Computed values

crystal, space group, system, functional, mean atomic volume [Å3/atom], lab value
rhombohedral Al4Hf3B2, R32, -, LAK, 15.4, -
trigonal Ga2Au2S3Se, P3m1, at 3 GPa, optPBE-vdW, 23.3, -
Sc3MnPb2, P-3m1, -, MACE-MPA-0 (machine-learned potential), 22.4, -
tetragonal Ta4Zr4SiGe3, I4mm, -, DFT (PBEsol), 18.1, -
pyrite-type SiO2, -, at 1.5 GPa, vdW-DF3-opt1, 7.4, SiO2 (P3221) at ambient pressure: volume 12.55 Å³/atom (diffraction)
trigonal SnGe5Se5Te, P3m1, at 0.5 GPa, PET-OMAD-S (machine-learned potential), 23.0, -
SiSn, P63mc, -, r2SCANh, 27.0, -
monoclinic OsCs2O2F4, C2/m, -2.4% [001] uniaxial strain, DFT (PBEsol), 18.3, -
MgZn2O3, P-3m1, -, PET-MAD-S 1.6 (machine-learned potential), 9.6, -
cubic PdNi3Si8, Pm-3m, -, DFT (PBEsol), 13.8, -
triclinic In2Ga2TeS3Se2, P1, -, MACE-MPA-0 (machine-learned potential), 28.6, -
trigonal Rb3BrI2, P-3m1, -, HSE12, 48.2, -